DFT results

When NaSb (space group P4/mmm) is calculated with rSCAN, the average Fermi velocity is 11.69 10⁵ m/s. We ran MACE-MPA-0 (machine-learned potential) on SnGe3Si2N8 (space group Pm) (+3% biaxial strain in the (001) plane, other dimensions held) and found that its energy difference ΔE with respect to the unstrained lattice is 24.03 meV per atom and its average in-plane normal stress (+ tensile, − compressive) is 9.384 GPa. We ran rev-vdW-DF2 on Co6ZrNiGe5 (space group P-6m2) (remark: doubtful: it includes the strain energy of another functional's geometry) and found that its E_form is -0.24 eV/atom. We ran rigid-ion Morse (force field) on ordered Mg0.5Zn0.5O (space group R3m) (+1.6% biaxial strain in the (0001) plane, other dimensions held) and found that its energy difference ΔE with respect to the unstrained lattice is 5.703 meV per atom and its average in-plane normal stress (+ tensile, − compressive) is 4.637 GPa. When Na2PdC2 (space group P-3m1) (+1% biaxial strain in the (0001) plane) is calculated with GLLB-SC (remark: doubtful), the reciprocal of the direction-averaged inverse hole effective mass is 0.818 m_0. We ran r2SCAN meta-GGA on VW (space group Cmmm) (-2% biaxial strain in the (001) plane) and found that its DOS at the Fermi level is 0.848 states/eV per atom and its average Fermi velocity is 5.305 10⁵ m/s. We ran DFT (PBE) on LiMg14Ti (space group Amm2) and found that its net spin moment is 0.04 μB/atom. When CsSnClI2 (space group Pmmm) (-0.5% uniaxial strain along [010]) is calculated with PBE+D3(BJ), the calculated lowest direct bandgap is 1.790 eV. We ran PET-OMat-S (machine-learned potential) on Pd3Ni3GeSi2 (space group Pm) (+1.5% uniaxial strain along [100]) and found that its cell volume per atom is 13.2 Å3/atom. We ran DFT (PBEsol) on ordered Mg0.5Zn0.5 (space group P-6m2) (+0.75% biaxial strain in the (0001) plane) (remark: without LO-TO splitting) and found that its highest optical phonon frequency at Γ is 298 cm⁻¹. We ran CHGNet 0.3.0 (machine-learned potential) on CuGaS2 (space group P4/mmm) (+2% uniaxial strain along [001]) (remark: without LO-TO splitting) and found that its highest optical phonon frequency at Γ is 144 cm⁻¹. Experimentally, unstrained CuGaS2 (chalcopyrite, I-42d) has a highest zone-centre phonon of 372 cm⁻¹ (Raman spectroscopy). When W2Si3C5 (space group I-4m2) (-3% biaxial strain in the (001) plane, other dimensions held) is calculated with r2SCAN meta-GGA, the energy difference ΔE with respect to the unstrained lattice is 36.94 meV per atom and the average in-plane normal stress (+ tensile, − compressive) is -18.11 GPa. When CoNiO2 (space group R-3m) (+1.5% uniaxial strain along [0001]) is calculated with PET-OMat-S (machine-learned potential), the energy difference ΔE with respect to the unstrained lattice is 1.394 meV per atom and the uniaxial stress σ (positive in tension) is 3.132 GPa. When InGa2As2Sb (space group P3m1) (+2% biaxial strain in the (10-10) plane, other dimensions held) is calculated with MACE-MPA-0 (machine-learned potential), the energy difference ΔE with respect to the unstrained lattice is 7.986 meV per atom and the average in-plane normal stress (+ tensile, − compressive) is 2.198 GPa. We ran optB88-vdW on TaSe2 (space group P6_3/mmc) (at 2 GPa) and found that its calculated energy gap is 0.00 eV. Measurements on TaSe2 (2H, P63/mmc) at ambient pressure find a band gap of 0 eV (a metal, no gap). When InAl2N3 (space group P3m1) (+3% uniaxial strain along [11-20]) is calculated with PET-OMat-S (machine-learned potential) (remark: without LO-TO splitting), the highest optical phonon frequency at Γ is 758 cm⁻¹. When MgFeO3 (space group R-3) (+3% biaxial strain in the (0001) plane) is calculated with r2SCAN+rVV10, the net spin moment is 0.55 μB/atom. We ran PBE+D3(BJ) on Zr2Sn2S7Se (space group P3m1) (at 0.5 GPa) and found that its reciprocal of the direction-averaged inverse hole effective mass is 0.304 m_0. We ran MS2 on V2O5 (space group I4/mmm) (at 10 GPa) and found that its DOS within ~0.2 eV of EF is 0.228 states/eV per atom. When Cd5S2SeTe2 (space group I-4m2) is calculated with PBE+D3(BJ), the calculated lowest direct bandgap is 0.386 eV. We ran DFT (PBEsol) on RhAl5 (space group R-3c) and found that its cell volume per atom is 14.9 Å3/atom. We ran WC on AlB7N8 (space group Cm) (remark: doubtful: it includes the strain energy of another functional's geometry) and found that its E_form is -1.31 eV/atom. When Bi2TiAlO6 (space group Fm-3m) is calculated with DFT (PBE) (remark: doubtful: it includes the strain energy of another functional's geometry), the E_form is -1.93 eV/atom. We ran rVV10 on GaGe2SbTe5 (space group P3m1) (+1.5% biaxial strain in the (0001) plane) and found that its cell parameter a is 4.340 Å, its c-axis lattice parameter is 16.73 Å, its theoretical density is 5.930 g/cm^3, its ⟨dNN⟩ is 2.986 Å, its shortest bond length from Ge to its first coordination sphere is 2.984 Å and its longest Ge bond length in the first coordination shell is 3.093 Å. When SrMg2Sb2 (space group P-3m1) is calculated with DFT (PBE), the softest optical mode frequency at q = 0 (negative if unstable) is 71.63 cm⁻¹ and the orientationally averaged electronic relative permittivity εr,∞ is 10.16. When MnCr2TiO6 (space group R3) is calculated with PET-OMat-S (machine-learned potential), the softest optical mode frequency at q = 0 (negative if unstable) is 149.5 cm⁻¹. We ran r2SCAN meta-GGA on Fe3PdPtNi (space group P4mm) (remark: not the ground state) and found that its net spin moment is 1.82 μB/atom. When PbZnNCl (space group P3m1) (+3% biaxial strain in the (0001) plane, other dimensions held) is calculated with DFT-LDA, the electron band mass is 0.42 m_0. When ZnTe (+0.5% biaxial strain in the (001) plane) is calculated with PET-OMat-S (machine-learned potential), the cell volume per atom is 29.7 Å3/atom. Experiment gives unstrained ZnTe (F-43m) a volume of 28.22 Å³/atom (diffraction). We ran DFT (PBEsol) on FeSi-type OsSi and found that its cell parameter a is 4.743 Å, its theoretical density is 13.59 g/cm^3, its ⟨dNN⟩ is 2.381 Å, its shortest bond length from Os to its first coordination sphere is 2.381 Å and its longest Os bond length in the first coordination shell is 2.420 Å. Experiment gives it a = 4.729 Å and a density of 13.704 g/cm³ (X-ray). We ran MACE-MPA-0 (machine-learned potential) on antiperovskite Co4N (+1.12% shear strain between [001] and [110]) and found that its energy difference ΔE with respect to the unstrained lattice is 0.377 meV per atom and its shearing stress (τ) is 1.082 GPa. When Zn3InAlO6 (space group R3m) (-1% uniaxial strain along [0001]) is calculated with r2SCAN meta-GGA, the energy difference ΔE with respect to the unstrained lattice is 0.822 meV per atom and the uniaxial stress σ (positive in tension) is -2.191 GPa.